First-principles data

## C4H8I4Sn (space group P-421c)
MACE-MPA-0+D3(BJ) (machine-learned potential) results
remark: doubtful: it relaxed to a cell whose proportions differ from the given one's by over 8%
volume: 18.4 Å^3/atom
lab value: volume = 19.25 Å³/atom (298 K, diffraction)

## orthorhombic ordered Cs0.5Rb1.5MnSb2 (space group #38)
DFT (LDA) results
spin polarisation near the Fermi level: 5.30 %
highest spin moment of any atom: 3.578 μB

## CrPt2Ni (space group I-4m2)
DFT (LDA) results
remark: doubtful: it includes the strain energy of another functional's geometry
formation energy from the elements: -0.14 eV/atom

## tetragonal CClN (space group #107)
DD-PBE0 results
calculated lowest direct band-gap energy E_dir: 10.06 eV

## Ag3Sn5 (space group Pmmm)
DFT-r2SCAN results
remark: doubtful
N(E) within ~0.2 eV of E_F: 0.314 states/eV per atom

## monoclinic Pd2Ni3In2 (space group #12)
DFT-PBEsol results
average of the 12 shortest interatomic distances from the Ni site: 2.712 Å

## Sc5Ir4Pd (space group P4/mmm)
DFT-r2SCAN results
density: 10.78 g/cc
mean NN distance: 2.784 Å
a-axis lattice constant: 3.174 Å
c-axis lattice parameter: 16.82 Å
average of the 8 shortest interatomic distances from the Ir site: 2.786 Å

## rhombohedral HgIn4As4Te (space group #160)
MACE-MPA-0+D3(BJ) (machine-learned potential) results
Hill-averaged shear modulus G_H: 15.47 GPa
VRH Young's modulus: 42.35 GPa
c11: 80.88 GPa
c12: 40.84 GPa
c13: 36.56 GPa
c33: 93.87 GPa

## monoclinic TlCrIO6 (space group #5), two-up, one-down spin sequence
Hartree-Fock results
net magnetic moment μ: 0.07 μB/atom

## YGa3 (space group I4/mmm)
DFT-PBEsol results
N(E) within ~0.4 eV of E_F: 0.489 states/eV per atom

## rhombohedral MgZn6S7 (space group #160)
DFT-PBEsol results
harmonic average of the effective mass of holes over crystal directions: 0.493 mₑ

## monoclinic TaPtS4 (space group #10)
DFT-PBEsol results
calculated energy gap: 0.00 eV

## tetragonal LaYLiAl (space group #99)
DFT-r2SCAN results
formation energy from the elements: -0.21 eV/atom

## trigonal BeZn5S4Te2 (space group #156)
DFT-PBEsol results
volume: 21.0 Å^3/atom

## triclinic C10H5ClO3 (space group #2)
r2SCAN+D3(BJ) results
volume: 10.7 Å^3/atom
lab value: volume = 10.95 Å³/atom (100 K, diffraction)

## tetragonal Fe2CoNi (space group #139)
WC results
calculated energy gap: 0.00 eV